{"compound": "hexagonal ordered Hf0.5Ti0.5N", "space_group": "P-6m2", "system": "Sn_Ti defect, 1-in-9 replacement", "method": "DFT-PBEsol", "lattice parameter along the a axis [angstrom]": 3.043, "c [angstrom]": 5.277, "⟨d⟩ from the doped site to its 6 NNs [angstrom]": 2.210, "relative change in volume per atom [%]": 1.829}
{"compound": "rhombohedral As2 Be1 Ge1", "space_group": "R3m", "method": "DFT-PBEsol", "lattice parameter along the a axis [angstrom]": 3.823, "c [angstrom]": 18.63}
{"compound": "orthorhombic Nb1 O5 Ta1", "space_group": "Pmm2", "method": "DFT-PBE", "lattice parameter along the a axis [angstrom]": 3.849, "length of lattice vector b [angstrom]": 7.392, "c [angstrom]": 6.245}
{"compound": "15R-SiC", "space_group": "R3m", "method": "DFT-PBE", "lattice parameter along the a axis [angstrom]": 3.095, "c [angstrom]": 37.97, "experiment": "a = 3.073 Å (15R)"}
{"compound": "hexagonal Pt2 Si3", "space_group": "P6_3/mmc", "method": "DFT-PBE", "lattice parameter along the a axis [angstrom]": 3.938, "c [angstrom]": 12.09, "D_calc [g/cm3]": 9.700, "avg. NN distance r_NN [angstrom]": 2.478, "smallest interatomic separation [angstrom]": 2.434, "experiment": "Pt2 Si3 (P63/mmc): a = 3.841, c = 11.924 Å (film, X-ray diffraction)"}
{"compound": "rhombohedral Ge2 Mg1 O6 Zn1", "space_group": "R3", "system": "B_Ge defect (site 2 of 2), 1-in-8 replacement", "method": "DFT-PBEsol", "lattice parameter along the a axis [angstrom]": 4.941, "c [angstrom]": 13.93, "⟨d⟩ from the doped site to its 6 NNs [angstrom]": 2.135, "relative change in volume per atom [%]": -0.756}
{"compound": "In4GaAs2Sb3", "space_group": "Cm", "method": "DFT-r2SCAN", "lattice parameter along the a axis [angstrom]": 14.73, "length of lattice vector b [angstrom]": 4.439, "c [angstrom]": 10.94}
{"compound": "tetragonal Co2 S4 Zn1", "space_group": "I4_1/amd", "system": "Se_S defect, 1-in-16 replacement", "method": "DFT-PBE", "lattice parameter along the a axis [angstrom]": 6.833, "c [angstrom]": 9.666, "⟨d⟩ from the doped site to its 4 NNs [angstrom]": 2.380, "relative change in volume per atom [%]": 1.100}
{"compound": "Zr2Ti2NbN5", "space_group": "C2/m", "method": "DFT-PBE", "lattice parameter along the a axis [angstrom]": 10.42, "length of lattice vector b [angstrom]": 3.129, "c [angstrom]": 7.663, "D_calc [g/cm3]": 6.720, "avg. NN distance r_NN [angstrom]": 2.142, "angle β between the conventional lattice vectors a and c [°]": 119.3}
{"compound": "Ti4AlC2Sb", "space_group": "P-6m2", "system": "Sn substituting for Al, 1 in 4", "method": "DFT-PBEsol", "lattice parameter along the a axis [angstrom]": 3.126, "c [angstrom]": 13.43, "⟨d⟩ from the doped site to its 12 NNs [angstrom]": 3.014, "relative change in volume per atom [%]": 0.691}
{"compound": "tetragonal Ge1 O6 Pb2 Zr1", "space_group": "I4mm", "method": "DFT-PBEsol", "lattice parameter along the a axis [angstrom]": 5.628, "c [angstrom]": 7.975}
{"compound": "monoclinic Ni1 Pd1 Si2", "space_group": "P2_1/m", "system": "Au_Pd defect, 1-in-8 replacement", "method": "DFT-PBE", "lattice parameter along the a axis [angstrom]": 5.443, "length of lattice vector b [angstrom]": 3.422, "c [angstrom]": 5.936, "⟨d⟩ from the doped site to its 10 NNs [angstrom]": 2.688, "relative change in volume per atom [%]": 0.950}
{"compound": "trigonal Al3 Cu1", "space_group": "P-3m1", "system": "Cd_Al defect (next to 9 Al and 3 Cu), 1-in-27 replacement", "method": "DFT-PBEsol", "lattice parameter along the a axis [angstrom]": 2.805, "c [angstrom]": 8.763, "⟨d⟩ from the doped site to its 12 NNs [angstrom]": 2.824, "relative change in volume per atom [%]": 1.108}
{"compound": "tetragonal Nb1 Te4", "space_group": "P4/mcc", "method": "DFT-PBE", "lattice parameter along the a axis [angstrom]": 6.620, "c [angstrom]": 6.930, "D_calc [g/cm3]": 6.598, "avg. NN distance r_NN [angstrom]": 2.902, "avg. distance from Nb to its 8 NNs [angstrom]": 2.902, "experiment": "a = 6.494 Å (powder X-ray diffraction)"}
{"compound": "Mg4ZnO5", "space_group": "Immm", "method": "DFT-PBEsol", "lattice parameter along the a axis [angstrom]": 2.989, "length of lattice vector b [angstrom]": 4.221, "c [angstrom]": 14.92, "D_calc [g/cm3]": 4.279, "avg. NN distance r_NN [angstrom]": 2.102, "avg. distance from Zn to its 6 NNs [angstrom]": 2.130}
{"compound": "monoclinic Pb3 S1 Se4 Sn2", "space_group": "Cm", "system": "In_Pb defect (site 1 of 3), 11.1% In doping", "method": "DFT-r2SCAN", "lattice parameter along the a axis [angstrom]": 13.56, "length of lattice vector b [angstrom]": 6.054, "c [angstrom]": 9.566, "⟨d⟩ from the doped site to its 6 NNs [angstrom]": 2.975, "relative change in volume per atom [%]": -1.877}